We ran r2SCAN on a neutral Hf vacancy (site 4 of 5) in Hf12Al3Sn in P4/mmm (32-atom cell, from the pure elements) and found that its E_f is 2.4 eV. When La2AgF8(010) surface in C2/m, monoclinic (film thickness 5.6 Å) is calculated with r2SCAN, the E_vac − E_F is 5.9 eV. We ran HSE06 on the (11-20) surface of La2RuSi in R3m (8.4 Å film) and found that its E_vac − E_F is 3.0 eV. When a neutral vacant boron site (3-fold site) in CaW2B6 in Immm, orthorhombic (periodic cell with 27 atoms) is calculated with r2SCAN, the mean radial shift ⟨Δr⟩ of the defect's first neighbours (negative if inward) is 0.089 Å and the maximum host-atom displacement is 0.324 Å. When indium on the vanadium site in A15 V3Pd (1/24 substitution) is calculated with optB88-vdW, the density of states within about 0.4 eV of the Fermi energy is 1.271 states/eV per atom. We ran PBEsol on ordered PbSe0.5Te0.5(101) surface in P4/nmm, tetragonal (film thickness 8.4 Å) and found that its calculated band gap E_g is 0.4 eV. In the lab, bulk PbSe0.5Te0.5 (alloy, Fm-3m) shows a band gap of 0.3 eV (300 K, optical gap). We ran HSE06 on In substituting for Si (next to 4 Si and 4 Zr) in ZrSi2 in C2/c (1 in 20) and found that its density of states within about 0.4 eV of the Fermi energy is 0.171 states/eV per atom. We ran r2SCAN on a neutral vacant carbon site in Si4CGe3 in P-4m2, tetragonal (periodic cell with 64 atoms) and found that its mean radial shift ⟨Δr⟩ of the defect's first neighbours (negative if inward) is 0.210 Å and its maximum host-atom displacement is 0.315 Å. When a slab cut parallel to the (010) plane of Fe5Ni (film thickness ~15 Å, {110}-oriented with respect to the parent cubic axes, Mn in place of the outermost Fe) is calculated with PBEsol (remark: doubtful), the calculated band gap E_g is 0.0 eV. We ran BLYP on IrCo2Cu2Al5 in C2/m, monoclinic and found that its density of states within about 0.2 eV of the Fermi energy is 0.447 states/eV per atom. We ran r2SCAN on Ti2Pd in Fmmm and found that its calculated band gap E_g is 0.0 eV. We ran r2SCAN on a neutral aluminum antisite on the gallium site (site 4 of 4) in InGa4AlP6 in Pmm2, orthorhombic (periodic cell with 24 atoms) and found that its mean radial shift ⟨Δr⟩ of the defect's first neighbours (negative if inward) is 0.001 Å and its maximum host-atom displacement is 0.004 Å. When a neutral Pt vacancy (site 2 of 4) in Y2TaPt9 in P4/mmm (24-atom cell, from the pure elements) is calculated with PBEsol, the E_f is 1.6 eV. When RhAuCuZn in F-43m, cubic is calculated with PBEsol, the lowest zone-centre optic mode frequency (negative when imaginary) is 139.2 cm^-1. When a slab cut parallel to the (100) plane of Pd5Ni7 (approximately 12 Å in thickness, {10-12}-oriented with respect to the parent hexagonal axes) is calculated with PBEsol, the density of states within about 0.2 eV of the Fermi energy is 1.709 states/eV per atom, the spin polarisation of the electronic states near the Fermi level is -78.42 % and the maximum local spin moment is 0.847 Bohr magnetons. When Sr3Ta2O8 in R-3m, rhombohedral is calculated with HSE06, the calculated widest band gap in the vicinity of the Fermi level is 5.743 eV and the calculated HOMO-LUMO gap is 5.743 eV. When NaCuC2 in P4/mmm is calculated with PBEsol, the lowest zone-centre optic mode frequency (negative when imaginary) is 93.42 cm^-1. We ran PBEsol on Zn2Cd3HgS4Se2 in P1, triclinic and found that its atomic volume is 24 Å³/atom. We ran PBEsol on cadmium on the aluminum site (site 2 of 2) in VFe4Al3 in P4/mmm, tetragonal (1/12 substitution) and found that its a-axis length is 2.844 Å, its cell parameter along the c axis is 11.51 Å, its avg. dopant–NN distance (8 neighbors) is 2.595 Å and its relative change in volume per atom is 1.946 %. We ran PET-OMat-S (machine-learned potential) on SrTiO3(010) surface in P2_1/m, monoclinic (film thickness 3.8 Å) and found that its surface formation energy is 0.6 J/m2. We ran N12 on Ti6NbMoCo4 in I4/mmm, tetragonal and found that its formation energy is -0.3 eV per atom. We ran r2SCAN on Re substituting for Ga in delafossite CuGaO2 in R-3m (25% Re) and found that its a-axis length is 3.043 Å, its cell parameter along the c axis is 17.07 Å, its avg. dopant–NN distance (6 neighbors) is 2.065 Å and its relative change in volume per atom is 4.851 %. We ran mBEEF on a neutral vacant tellurium site (5-fold site) in Nb2Te3 in P2_1/m, monoclinic (30-atom supercell, Te-rich conditions) (remark: doubtful: it includes the strain energy of another functional's geometry) and found that its E_f is 2.5 eV. When orthorhombic HgO is calculated with r2SCAN+rVV10 (remark: doubtful), the a-axis length is 6.642 Å. When it is measured, a = 6.613, b = 5.521, c = 3.522 Å (diffraction, on the paper's own axes). When Ru3Ir2 in P-6m2, hexagonal is calculated with vdW-DF, the density of states within about 0.4 eV of the Fermi energy is 0.922 states/eV per atom. When a 2D sheet of ordered Zr0.5Ti0.5Se2 is calculated with HSE06, the IP is 5.8 eV. When Ba substituting for La in K2AcLaS4 in P2/m (1 in 4) is calculated with HSE06 (remark: doubtful), the total magnetic moment per cell is 1 Bohr magnetons. When Au3Te6Br2Cl in P1 is calculated with HSE06+D3(BJ) (remark: doubtful: it includes the strain energy of another functional's geometry), the mixing enthalpy with respect to Cm AuTe2Cl and Cm AuTe2Br is 1.725 meV/atom. We ran HSE06 on Cs2ScAgF6(110) surface in Fm-3m, cubic (film thickness 12.6 Å) and found that its surface formation energy is 0.3 J/m2. We ran r2SCAN+rVV10 on the (001) surface of VF3 in Pnma (7.8 Å film) and found that its density of states within about 0.2 eV of the Fermi energy is 0.317 states/eV per atom, its spin polarisation of the electronic states near the Fermi level is 100 % and its maximum local spin moment is 1.923 Bohr magnetons. When Sc3RuPt2(10-10) surface in P-3m1, trigonal (film thickness 15.8 Å) is calculated with r2SCAN, the surface formation energy is 1.7 J/m2. We ran r2SCAN on MoB in Pnma and found that its ρ is 8.574 g cm⁻³, its mean nearest-neighbour distance is 2.065 Å, its a-axis length is 5.943 Å, its lattice parameter b is 3.072 Å, its cell parameter along the c axis is 4.530 Å and its average distance between Mo and its 7 nearest neighbours is 2.359 Å. When MoB (tetragonal, I41/amd) is measured, the density is 8670 kg/m³, or 8.67 g/cm³.